Calculated properties

titanium(IV) oxide (space group No. 20) by DFT (PBE) (remark: without LO-TO splitting) -> highest zone-center phonon frequency 981 cm-1; vs experimental value: TiO2 (P42/mnm): highest zone-centre phonon = 828 cm⁻¹ (300 K, polarised Raman)
FeCoPd2 (space group Fm-3m) by EAM (force field) (remark: without LO-TO splitting) -> highest zone-center phonon frequency 229 cm-1